Calculated properties

1. GaPt$_2$Mg [#123]: HSE06 DOS within ~0.2 eV of E$_F$ 0.185 states/eV per atom, mean magnitude of the group velocity on the Fermi surface 12.32 10⁵ m/s
2. TaHf$_3$CN$_3$ [#25]: optB88-vdW (remark: doubtful: the k-mesh, or the interpolation on it, may be too coarse) DOS within ~0.2 eV of E$_F$ 0.304 states/eV per atom
3. Al$_2$B$_3$N$_4$Sb [#44]: TASK DOS within ~0.2 eV of E$_F$ 0.089 states/eV per atom
4. CuMo$_3$Ti$_4$ [#47]: HSE06 DOS within ~0.2 eV of E$_F$ 0.828 states/eV per atom
5. MgLuCu2 [Fm-3m]: LDA DOS within ~0.2 eV of E$_F$ 0.686 states/eV per atom, mean magnitude of the group velocity on the Fermi surface 5.287 10⁵ m/s
6. Al$_3$Cu$_3$NbTa [#99]: PBEsol DOS within ~0.2 eV of E$_F$ 0.520 states/eV per atom
7. ZrNi2Si2 [I4/mmm], +1.5% uniaxial strain along [001], other dimensions held: LDA (VWN) DOS within ~0.2 eV of E$_F$ 0.610 states/eV per atom
8. NiIr$_2$ [#164]: r2SCAN DOS within ~0.2 eV of E$_F$ 1.089 states/eV per atom, mean magnitude of the group velocity on the Fermi surface 4.447 10⁵ m/s, spin polarisation in the vicinity of the Fermi level -23.29 %, largest single-site spin moment (m$_{max}$) 0.559 Bohr magnetons
9. RhZr$_2$Mg [#99], +1.5% uniaxial strain along [110], other dimensions held: PBEsol DOS within ~0.2 eV of E$_F$ 0.499 states/eV per atom, mean magnitude of the group velocity on the Fermi surface 4.001 10⁵ m/s, E$_{strain}$ 2.318 meV per atom, σ$_{uniaxial}$ (tensile > 0) 2.564 GPa
10. NiHg [#221], on the lattice of AuNi: r2SCAN DOS within ~0.2 eV of E$_F$ 0.527 states/eV per atom, mean magnitude of the group velocity on the Fermi surface 6.301 10⁵ m/s, largest single-site spin moment (m$_{max}$) 0.000 Bohr magnetons
11. SrLuZn2Ga2 [P-3m1]: WC DOS within ~0.2 eV of E$_F$ 0.413 states/eV per atom
12. FeSi$_2$ [#225], -1% biaxial strain in the (111) plane: PBEsol DOS within ~0.2 eV of E$_F$ 0.859 states/eV per atom, mean magnitude of the group velocity on the Fermi surface 4.071 10⁵ m/s, E$_{strain}$ 1.311 meV per atom, mean in-plane stress (negative in compression) -1.594 GPa
13. MoAgNi2 [I-4m2], on the lattice of MoRuNi2: LDA DOS within ~0.2 eV of E$_F$ 1.089 states/eV per atom, mean magnitude of the group velocity on the Fermi surface 2.257 10⁵ m/s, largest single-site spin moment (m$_{max}$) 0.000 Bohr magnetons
14. V$_4$WZr [#216]: TPSS DOS within ~0.2 eV of E$_F$ 1.493 states/eV per atom
15. Ni$_2$IrLa$_2$ [#71]: r2SCAN+rVV10 DOS within ~0.2 eV of E$_F$ 0.836 states/eV per atom
16. Ni [#223]: AM05 DOS within ~0.2 eV of E$_F$ 2.001 states/eV per atom, spin polarisation in the vicinity of the Fermi level -81.98 %, largest single-site spin moment (m$_{max}$) 0.656 Bohr magnetons [lab value: Ni (Fm-3m): ordered moment 0.6 μB (for Ni, reduced to saturation at 0 K)]
17. Ru$_3$WTi$_4$ [#123]: r2SCAN+rVV10 DOS within ~0.2 eV of E$_F$ 0.493 states/eV per atom
18. V3CrRu4 [Im-3m]: WC DOS within ~0.2 eV of E$_F$ 1.185 states/eV per atom, spin polarisation in the vicinity of the Fermi level 32.47 %, largest single-site spin moment (m$_{max}$) 2.327 Bohr magnetons
19. Ni$_2$PdVGe$_2$ [#99], at 5 GPa: MS-PBEl DOS within ~0.2 eV of E$_F$ 0.762 states/eV per atom
20. ZnW$_2$Ti$_3$ [#65]: HSE06 DOS within ~0.2 eV of E$_F$ 0.668 states/eV per atom
21. D019 Ir$_3$W [#194]: PBEsol (remark: doubtful) DOS within ~0.2 eV of E$_F$ 0.592 states/eV per atom
22. HfCu3 [Pm-3m], on the lattice of VCu3: rVV10 DOS within ~0.2 eV of E$_F$ 1.023 states/eV per atom, mean magnitude of the group velocity on the Fermi surface 3.256 10⁵ m/s
23. Ta2Si3C4Ge [R3m], at 6 GPa: HISS DOS within ~0.2 eV of E$_F$ 0.149 states/eV per atom
24. B2 RuTi [#221], -1.5% uniaxial strain along [111]: HSE06 DOS within ~0.2 eV of E$_F$ 0.162 states/eV per atom, mean magnitude of the group velocity on the Fermi surface 8.297 10⁵ m/s, E$_{strain}$ 2.965 meV per atom, σ$_{uniaxial}$ (tensile > 0) -4.598 GPa